DFT results

Task: estimate the r2SCAN+rVV10 result for BeCO₃ (beryllium carbonate) (P6₃/m, no. 176).
Answer: theoretical density 2.07 g cm⁻³ and cohesive energy of the solid 5.92 eV atom⁻¹

Q: What does r2SCAN+rVV10 give for Ba₂MgTe₃ (Pnma, no. 62)?
A: The shear elastic modulus is 18 GPa and the Young's modulus of elasticity is 46 GPa.

Q: What does HSE06 give for B₂O₃ (diboron trioxide) (P6̄, no. 174)?
A: The calculated smallest direct band-gap energy E_g,dir is 7.53 eV.

Q: What does r2SCAN+rVV10 give for CdTe (cadmium(II) telluride) (P6₄22, no. 181)?
A: The shear elastic modulus is 18 GPa and the Young's modulus of elasticity is 49 GPa.
Experimentally, CdTe (F-43m) has a shear modulus of 14.2 GPa and a Young's modulus of 36.5 GPa.

Q: What does r2SCAN give for the Y₆Hf₁₂Ga₄N₉(101) surface (P1̄, no. 2)?
A: The E_surf is 2.04 J m-2.

Q: What does r2SCAN+rVV10 give for the neutral V_Te defect in LiIn₂Al₂As₃Te₂ (I4̄m2, no. 119)?
A: The total magnetic moment change ΔM upon vacancy formation is 0.00 μB.

Task: estimate the HSE06 result for GeSi₁₁C₁₂ (P3m1, no. 156).
Answer: calculated energy gap including spin-orbit interaction 2.24 eV

Q: What does r2SCAN give for Ca₂GdTaO₆ (P2₁, no. 4)?
A: The enthalpy of formation is -3.44 eV atom⁻¹.

Task: estimate the r2SCAN+rVV10 result for AgHg₂ (P6₃/mmc, no. 194).
Answer: total magnetic moment per atom 0.00 Bohr magnetons per atom

Task: estimate the Boltzmann equation in r2SCAN+rVV10 result for HgCdTe2 (I-42d) (temperature: 300).
Answer: r2SCAN BTE lattice thermal conductivity at 300 K, averaged over x, y and z 0.66 W m⁻¹ K⁻¹, minimum principal component of κ_ph(300 K) from the BTE at the r²SCAN level 0.66 W m⁻¹ K⁻¹, ratio of κ_L in the most conductive direction to that in the least conductive at 300 K (Boltzmann transport, r²SCAN) 1.01, average phonon linewidth-to-frequency ratio at 300 K from the Boltzmann transport equation with r2SCAN 5.79 % and wave-like tunneling fraction of the lattice thermal conductivity at 300 K from the Boltzmann transport equation with r2SCAN 14.77 %

Task: estimate the r2SCAN result for Y₂PdSn₆ (Cmmm, no. 65).
Answer: minimum swap energy ΔE_swap over pairs of unlike atoms 2.02 eV

Q: What does HSE06 give for samarium monoaluminate perovskite?
A: The atomic volume is 10.4 Å³/atom.
In experiments on it, the volume is 10.46 Å³/atom (diffraction).